Simulation summary

Ge [Ia-3], Si substituting for Ge, 1 in 32 / DFT-PBEsol / electronic DOS in a window of about ±0.4 eV centered on the Fermi energy: 0.219 states/eV per atom
NaLi2Sb [P63mc] / MACE-MPA-0+D3(BJ) (machine-learned potential) / VRH shear modulus G: 20.18 GPa / E_Hill: 49.98 GPa / maximum zone-centre vibrational frequency of the computational cell: 364.2 cm^-1 / Na3Sb–Li3Sb mixing energy (P63/mmc endmembers as reference): 31.48 meV/atom / ν (Hill average): 0.238 / aggregate compressional wave velocity VP: 4.378 km/s
hexagonal perovskite BaVS3 / DFT-PBE / ρ: 4.233 g/cc / average nearest-neighbor distance: 2.573 Å / lattice parameter a: 6.718 Å / cell parameter along the c axis: 5.709 Å / average distance from V to its 6 nearest neighbors: 2.377 Å; vs lab value: density 4.28 g/cm³ (hexagonal, X-ray diffraction), a = 6.713, c = 5.615 Å (hexagonal, 300 K, synchrotron powder XRD)
TaNbAl6 [C2/m], (010) surface, 9.6 Å film / DFT-r2SCAN / electronic DOS in a window of about ±0.2 eV centered on the Fermi energy: 0.383 states/eV per atom
SrAg2 [Imma], Zr substituting for Sr, 1 in 8 / DFT-r2SCAN / electronic DOS in a window of about ±0.4 eV centered on the Fermi energy: 0.540 states/eV per atom
Ge1 N2 O1 Si1 [P2_1] / MACE-MPA-0+D3(BJ) (machine-learned potential) / VRH shear modulus G: 69.01 GPa / E_Hill: 163.9 GPa / Si2N2O–Ge2N2O mixing energy (Cmc21 endmembers as reference): 2.088 meV/atom
Bi1 Ga1 Ir1 Ni1 [Pmn2_1] / DFT-r2SCAN / enthalpy of formation: -0.09 eV atom⁻¹
ordered BeSi0.5Ge0.5AsP [P1] / SevenNet-0 (machine-learned potential) / atomic volume: 18.4 A^3/atom
Au / DFT-PBEsol / maximum zone-centre vibrational frequency of the computational cell: 149.1 cm^-1 / ν (Hill average): 0.434 / aggregate compressional wave velocity VP: 3.283 km/s / transverse sound velocity vt of the polycrystalline aggregate: 1.119 km/s / elastic Debye temperature θD: 147.3 K; vs lab value: Poisson's ratio 0.42 (fcc), longitudinal speed of sound 3240 m/s (293 K, hard drawn), transverse speed of sound 1190 m/s (fcc), Debye temperature 165 K (fcc, 0 K, calorimetric)
D019 Fe3Ge / DFT-PBEsol / atomic volume: 11.6 A^3/atom; vs lab value: volume 12.21 Å³/atom (diffraction)
Ir1 Si1 [P2_13], neutral Si monovacancy (VSi), 32-atom supercell, Ir-rich conditions / PET-OMAD-S+D3(BJ) (machine-learned potential) / formation enthalpy: 0.55 eV
D022 TaPd3 [I4/mmm], (100) surface, 5.9 Å film / DFT-PBE / electronic DOS in a window of about ±0.2 eV centered on the Fermi energy: 0.822 states/eV per atom
Ga1 In2 P3 [P3m1], neutral P interstitial (P_i), 24 atoms per supercell / B3LYP / calculated E_LUMO − E_HOMO: 0.000 eV
ordered Zr0.5Ti0.5Si2 [F222], (110) surface, 8.6-Å-thick slab / DFT-PBE / electronic DOS in a window of about ±0.2 eV centered on the Fermi energy: 0.643 states/eV per atom
AlScGaN3 [I4mm] / TPSS / calculated smallest direct gap: 0.853 eV
PtCu2 [P-3m1], (11-20) surface, 5.4 Å film / LDA (VWN) (remark: doubtful: it includes the strain energy of another functional's geometry) / E_surf: 2.25 J/m^2
cubic Laves phase NbCo2, Zr substituting for Nb (ZrNb), 1 in every 8 substituted / DFT-PBE / electronic DOS in a window of about ±0.4 eV centered on the Fermi energy: 1.546 states/eV per atom / near-EF spin polarization: -8.14 % / cell spin magnetic moment: 4.645 μ_B / maximum local spin moment: 0.339 μ_B
clinocervantite (SbO2) / r2SCAN+rVV10 / enthalpy of formation: -1.57 eV atom⁻¹; vs lab value: Sb2O4 (phase not stated): formation enthalpy -213 kcal/mol, or -1.539 eV/atom (298 K)
N5 Sc3 Y2 [C2/m] / DFT-PBE / calculated E_LUMO − E_HOMO: 0.022 eV
CoNiCu [Imm2] / EAM (force field) / VRH shear modulus G: 71.30 GPa / E_Hill: 186.5 GPa / ν (Hill average): 0.308 / aggregate compressional wave velocity VP: 5.373 km/s / transverse sound velocity vt of the polycrystalline aggregate: 2.829 km/s / elastic Debye temperature θD: 420.2 K
C1 Ge2 Si3 [Imm2], (100) surface, 7.3-Å-thick slab / DFT-PBEsol (remark: doubtful: it includes the strain energy of another functional's geometry) / E_surf: 1.12 J/m^2
N1 W1 [P6_3mc] / DFT-PBE / atomic volume: 11.8 A^3/atom; vs lab value: N1 W1 (P-6m2): volume 10.23 Å³/atom (diffraction)
InS [P63/mmc], sheet, 3 layers / PBEsol+D3 / CBM depth below vacuum: 4.88 eV
ordered SrTi0.5Zr0.5O3 [P4/mcc] / DFT-PBEsol / ρ: 5.325 g/cc / average nearest-neighbor distance: 2.106 Å / lattice parameter a: 5.605 Å / cell parameter along the c axis: 8.144 Å / average distance from Ti to its 6 nearest neighbors: 1.980 Å
Al1 Nb1 O8 Sc1 Ta1 [P2] / MACE-MPA-0 (machine-learned potential) / atomic volume: 11.2 A^3/atom
Ga1 Te1, two-dimensional crystal / DFT-PBE / calculated electronic band gap: 1.44 eV
Hf1 S4 V1 [C2/m], two-dimensional crystal, 1 ML / r2SCAN+D3(BJ) / electronic DOS in a window of about ±0.2 eV centered on the Fermi energy: 0.283 states/eV per atom / near-EF spin polarization: 89.74 % / maximum local spin moment: 1.142 μ_B
WMo2S4TeSe, sheet / rSCAN (remark: doubtful) / VBM depth below vacuum: 5.45 eV
rock salt NbC [Fm-3m], neutral N interstitial (N_i), 54-atom supercell, C-rich conditions / MACE-MPA-0 (machine-learned potential) / formation enthalpy: 3.07 eV
Co5 Fe2 [C2/m], (100) surface, 12.2-Å-thick slab / DFT-PBE / work function φ: 4.41 eV
Nb1 O5 Ta1 [Cm], (010) surface, 5.8-Å-thick slab / AM05 / calculated electronic band gap: 2.29 eV
Sn3GeO8 [Cmmm], neutral O vacancy (site 1 of 3), 24-atom cell / DFT-PBE / average outward displacement of the defect's nearest neighbors: -0.004 Å / greatest distance moved by any host atom: 0.393 Å